| crystal | space group | system | experimental value | method | bulk modulus [GPa] |
|---|---|---|---|---|---|
| wurtzite InSb | P63mc | - | InSb (phase not stated): bulk modulus 46.9 GPa (298 K, cubic, from single-crystal elastic constants) | DFT-PBE | 36 |
| LiTi3S6 | P-3m1 | - | - | PBE+D3(BJ) | 54 |
| zinc-blende boron monophosphide | - | - | bulk modulus 173 GPa (zinc blende, elastic measurements) | DFT-PBE | 161 |
| ordered AlP0.8As0.2 | I-4 | - | - | PET-OMAD-S (machine-learned potential) | 79 |
| ZnAg7 | Pmm2 | - | - | MACE-MPA-0 (machine-learned potential) | 78 |
| Ga3P2Sb | I-4m2 | - | - | RPBE | 60 |
| InSi2VO8 | I-4m2 | - | - | SevenNet-l3i5 (machine-learned potential) | 193 |
| Fe2NiPtB4 | Pm | - | - | MACE-MPA-0 (machine-learned potential) | 256 |
| B2 TiPt | Pm-3m | - | - | EAM (force field) | 170 |
| Th2BiO2I | P4mm | - | - | DFT-PBEsol | 69 |
| Ca6BiSbN2 | Fm-3m | - | - | DFT (LDA) | 62 |
| metallic silver (Ag) | Fm-3m | - | bulk modulus 101 GPa | optB86b-vdW | 108 |
| B5As2Sb3 | R3m | - | - | PET-OMat-S (machine-learned potential) | 106 |
| MgHg5Se3Te3 | P3m1 | - | - | DFT-PBEsol | 44 |
| ScSn3Si4 | Pm-3m | - | - | MACE-MPA-0 (machine-learned potential) | 66 |
| ordered LiGa0.5Al0.5O2 | C2/m | - | - | SevenNet-l3i5 (machine-learned potential) | 135 |
| Ba2ZrSnO6 | P4/mmm | - | - | rigid-ion Morse (force field) | 167 |
| Hg3S2Se | I-4m2 | - | - | PET-OMat-S (machine-learned potential) | 46 |
| YScLa2O6 | P21/c | - | - | MACE-MPA-0 (machine-learned potential) | 146 |
| rock-salt gallium monoarsenide | - | - | GaAs (zincblende, F-43m): bulk modulus 75.5 GPa (300 K) | DFT-PBEsol | 83 |
| tricesium bismuthide (Cs3Bi) | Fm-3m | at 2 GPa | - | r2SCAN+SOC | 19 |
| CsSnI2Br perovskite | P4/mmm | - | - | DFT-PBEsol | 19 |
| GaBP2 | R3m | - | - | PET-MAD-S 1.6 (machine-learned potential) | 114 |
| PbAl2SnO6 | Fm-3m | - | - | PET-OMat-S (machine-learned potential) | 150 |
| RuNi3Si8 | Cmmm | - | - | PET-OMat-S (machine-learned potential) | 158 |
| Au | Fm-3m | - | bulk modulus 166 GPa (fcc) | DFT-PBE | 140 |
| rutile TiO2 | P42/mnm | - | bulk modulus 216 GPa (rutile, isothermal) | DFT-PBE | 208 |
| SnHfS2Se2 | P3m1 | on the lattice of SnPtS2Se2 | - | PBE+D3(BJ) | 65 |
| YAlN2 | P3m1 | - | - | PET-OMat-S (machine-learned potential) | 129 |
| ordered Sn0.5Si0.5C | I-42d | - | - | DFT-PBE | 165 |
| carborundum (SiC) | Imm2 | - | SiC (phase not stated): bulk modulus 220 GPa (approximate) | GFN1-xTB (tight binding) | 183 |
| rock-salt stannous telluride | Fm-3m | - | bulk modulus 43.3 GPa (cubic, single crystal, 250 K, from single-crystal elastic constants) | DFT-PBEsol | 47 |